DFT results

GGA-PBEsol run on tetragonal InBi in P4/nmm, +1% uniaxial strain along [110] finished: volume = 29.2 Å3/atom [measured: unstrained InBi (P4/nmm): volume 29.88 Å³/atom (diffraction)]
GGA-PBEsol run on TiO2(B) in C2/m, +6.75% shear strain between [001] and [010] finished: m_e* = 2.05 m_e [measured: unstrained TiO2 (anatase, I41/amd): electron mass 1 m_e (approximate)]
GGA-PBEsol run on H6NiO3F3 in R3m finished: reflectance (589 nm) = 10.68 %, refractive index at a wavelength of 589 nm = 1.931, extinction coefficient at 589 nm = 0.238, refractive index at a wavelength of 193 nm = 1.286, extinction coefficient at 193 nm = 0.114
HSE run on hexagonal Na3Ba3Sb2Bi in P-62m, at 3 GPa finished: volume = 32.7 Å3/atom
DFT-LDA run on orthorhombic SrCaCu2Al6 in Amm2 (remark: doubtful: it includes the strain energy of another functional's geometry) finished: heat of formation = -0.31 eV/atom
PET-OMAD-S+D3(BJ) (machine-learned potential) run on monoclinic GeIBr2 in C2/m finished: K_0 = 11 GPa
PET-OMat-S (machine-learned potential) run on Ga5AlP4Sb2 in Pmm2 (remark: without LO-TO splitting) finished: maximum zone-center phonon frequency (no LO-TO splitting) = 397 cm-1
HSEsol run on HfPtS4 in P2/m finished: computed VBM–CBM gap = 1.40 eV
r²SCAN run on rhombohedral Sc2GeO4 in R-3m, at 4.5 GPa finished: ΔV/V_0 = -6.957 %
HSEsol run on cubic SnP2 in Pa-3 finished: computed VBM–CBM gap = 0.00 eV
r²SCAN+D3(BJ) run on trigonal In6Se5S in P3m1 finished: harmonic average of the effective mass of holes over crystal directions = 0.235 m_e, G_H = 15.43 GPa, Hill Young's modulus E_H = 38.98 GPa, elastic modulus C11 = 72.47 GPa, elastic modulus C12 = 23.72 GPa
r²SCAN+D3(BJ) run on tetragonal Cs2PbCl5Br in I4mm finished: computed VBM–CBM gap = 1.38 eV
DD-r²SCANH run on triclinic C46H26Br6N8O12 in P-1, at 3 GPa finished: computed VBM–CBM gap = 2.96 eV
CHGNet 0.3.0 (machine-learned potential) run on cubic Sr2FeZnO6 in Fm-3m (remark: doubtful: the cell's symmetry or starting geometry may have kept it from a lower structure) finished: volume = 12.2 Å3/atom
r²SCAN run on tetragonal MgCuZn2Se4 in I-42m, +2% uniaxial strain along [100] (remark: doubtful: the average over energy may be far from the value at the Fermi level itself, and can even change the other way) finished: near-Fermi-level density of states (DOS, window half-width ≈ 0.2 eV) = 0.646 states/eV per atom
r²SCAN+rVV10 run on tetragonal Hf3Ti3Ru4Ir2 in P4/mmm finished: volume = 15.7 Å3/atom
GGA-PBEsol run on TiNbSn2As2 in P4mm finished: elastic modulus C33 = 239.7 GPa, elastic modulus C44 = 42.94 GPa, Voigt-Reuss-Hill Poisson ratio ν_VRH = 0.277, polycrystalline P-wave velocity = 5.100 km s⁻¹, speed of sound (shear waves, polycrystal) = 2.832 km s⁻¹, elastic-constant Debye temperature T_D = 349.5 K
r²SCAN run on monoclinic In3GaPAs3 in Cm, -2% biaxial strain in the (001) plane finished: E(ε) − E(0) = 7.469 meV atom⁻¹, average in-plane normal stress (+ tensile, − compressive) = -2.290 GPa
CAM-B3LYP run on rhombohedral Pb2BiI in R-3m (remark: doubtful: it relaxed to a cell whose proportions differ from the given one's by over 8%) finished: computed lowest direct bandgap = 1.230 eV
r²SCAN run on rhombohedral Pt4GeS4Se in R3m finished: mass density = 10.55 g/cm3, mean nearest-neighbour distance = 2.533 angstrom, cell length a = 3.643 angstrom, unit-cell edge length c = 43.55 angstrom, average distance from the Pt site to its 6 nearest neighbors = 2.530 angstrom
HSE run on rhombohedral ScIn3AlN5 in R3m finished: volume = 14.2 Å3/atom
r²SCAN run on orthorhombic ScCoGeC in Pmc2_1 finished: mass density = 5.494 g/cm3, mean nearest-neighbour distance = 2.008 angstrom, cell length a = 3.558 angstrom, b lattice parameter = 5.276 angstrom, unit-cell edge length c = 18.21 angstrom, Ge-site bond distance averaged over the first neighbor shell = 1.998 angstrom
HSE run on scheelite-type LuVO4, +1.6% biaxial strain in the (001) plane finished: cell length a = 5.062 angstrom, unit-cell edge length c = 10.92 angstrom, mass density = 6.884 g/cm3, mean nearest-neighbour distance = 1.823 angstrom, d_min(Lu–first shell) = 2.345 angstrom, d_max from Lu to its first coordination shell = 2.364 angstrom [measured: unstrained LuVO4 (zircon type, I41/amd): density 6.23 g/cm³]
MS-PBEl run on orthorhombic C2N2Se3 in Pnma finished: m_e* = 0.74 m_e
DFT-LDA run on MgCdZn2O4 in P3m1 finished: computed VBM–CBM gap = 0.51 eV
optB88-vdW run on tetragonal CO2 in P4_2/mnm, at 1.5 GPa finished: m_e* = 0.92 m_e
GGA-PBEsol run on fergusonite LuNbO4 in C2/c, -1% uniaxial strain along [010] finished: harmonic average of the effective mass of holes over crystal directions = 1.769 m_e, E(ε) − E(0) = 0.773 meV atom⁻¹, stress along the uniaxial loading direction (positive for tension) = -2.135 GPa
GGA-PBEsol run on rhombohedral Sc2InGaO6 in R3, R3 order with 67% unlike pairs finished: computed VBM–CBM gap = 3.49 eV
PET-OMat-S (machine-learned potential) run on tetragonal FePt3 in P4/mmm (remark: not the ground state) finished: volume = 14.3 Å3/atom [measured: FePt3 (Pm-3m): volume 14.42 Å³/atom (diffraction)]
PET-MAD-S 1.6 (machine-learned potential) run on Y3PdIn5 in P-62m, +1.5% uniaxial strain along [1-100] finished: volume = 24.2 Å3/atom
r²SCAN run on monoclinic TaCo2 in C2/m (remark: doubtful: it relaxed to a cell whose proportions differ from the given one's by over 8%) finished: net magnetization = 0.47 μB/atom
HISS run on ScInTe2 in R-3m finished: volume = 31.1 Å3/atom